{"formula": "Te4As3PSe2", "sg": "Cm", "xc": "MACE-MPA-0+D3(BJ) (machine-learned potential)", "lowest ω_opt(Γ) (< 0 if imaginary) [cm-1]": 54.35}
{"formula": "Mo3Se4", "sg": "R-3m", "case": "lattice fixed to that of Bi3Se4", "xc": "r2SCAN+rVV10", "density of states within about 0.2 eV of the Fermi energy [states/eV per atom]": 0.758, "C11 [GPa]": 163.3, "C12 [GPa]": 43.20, "C13 [GPa]": 0.46, "C33 [GPa]": -1.92, "C44 [GPa]": -1.00}
{"formula": "BaSrPb2Te4", "sg": "P2/m", "xc": "PBEsol", "lowest ω_opt(Γ) (< 0 if imaginary) [cm-1]": 31.71}
{"formula": "CoNi2AuIn2", "sg": "P-4m2", "xc": "LDA", "remark": "not the ground state", "density of states within about 0.2 eV of the Fermi energy [states/eV per atom]": 1.336, "spin polarization ratio near the Fermi energy [%]": -64.04, "maximum spin magnetic moment on a single atom [μ_B]": 1.183}
{"formula": "TiNb11", "sg": "Cmmm", "case": "uniaxial strain ∥ [100]: -3%, transverse dimensions constant", "xc": "r2SCAN", "remark": "doubtful: the k-mesh, or the interpolation on it, may be too coarse", "E_strain [meV/atom]": 11.41, "applied uniaxial stress (σ > 0 for tension) [GPa]": -6.332}
{"formula": "CoPtNi3Al5", "sg": "I4mm", "case": "biaxially strained by +3% in the (001) plane, cell otherwise fixed", "xc": "r2SCAN", "mean nearest-neighbour (NN) spacing [Å]": 2.514, "shortest center-to-vertex distance in the Al coordination polyhedron [Å]": 2.488, "first-shell Al bond distance (max.) [Å]": 2.934}
{"formula": "GeSc2S2Te2", "sg": "Imm2", "xc": "PBE0", "theoretical minimum direct band gap [eV]": 1.394}
{"formula": "NdCuAl", "sg": "P-62m", "xc": "r2SCAN", "formation energy from the elements [eV/atom]": -0.40}
{"formula": "Li2HfF6 (lithium hexafluorohafnate)", "sg": "P-31m", "case": "at 6 GPa", "xc": "r2SCAN", "mean atomic volume [Å3/atom]": 10.1, "expt.": "Li2HfF6 (P-31m) at ambient pressure: volume = 11.06 Å³/atom (293 K, diffraction)"}
{"formula": "SnS (stannous sulfide)", "sg": "P21/m", "case": "+2% (001) biaxial strain", "xc": "r2SCAN+rVV10", "remark": "doubtful", "average electron effective mass [m_e]": 0.19, "expt.": "unstrained SnS (orthorhombic, Pnma): electron mass = 0.45 m_e (density-of-states)"}
{"formula": "Ir3Pt2Al5", "sg": "P4/mmm", "xc": "LDA", "mean atomic volume [Å3/atom]": 13.5}
{"formula": "Pb3Si13", "sg": "R3m", "xc": "r2SCAN-L", "remark": "doubtful: it includes the strain energy of another functional's geometry", "formation energy from the elements [eV/atom]": 0.27}
{"formula": "CsHgNO3Cl2", "sg": "P63/mmc", "case": "+0.5% (10-10) biaxial strain", "xc": "r2SCAN", "mean atomic volume [Å3/atom]": 21.9}
{"formula": "C10H4Cl5NO2S", "sg": "P-1", "case": "uniaxial strain ∥ [001]: -3%, transverse dimensions constant", "xc": "HSE06+D3(BJ)", "lowest ω_opt(Γ) (< 0 if imaginary) [cm-1]": 32.40}
{"formula": "Ni3Au4", "sg": "I4/mmm", "case": "-1.2% axial strain in the [100] direction", "xc": "PBEsol", "magnetic moment [μB per atom]": 0.14}
{"formula": "TaW2S6", "sg": "Cm", "xc": "LDA", "density of states within about 0.2 eV of the Fermi energy [states/eV per atom]": 0.309}